Computed values

Calculations on the (11-20) surface of Pb2SSe (R-3m) (10.6 Å film) with r²SCAN yield a calculated smallest direct gap of 0.227 eV. Experiment gives bulk PbS0.5Se0.5 (alloy, Fm-3m) a band gap of 0.33 eV (300 K).

With DFT-LDA, we obtain for AgCrSeTe (R3m) a calculated band gap of 0.0 eV.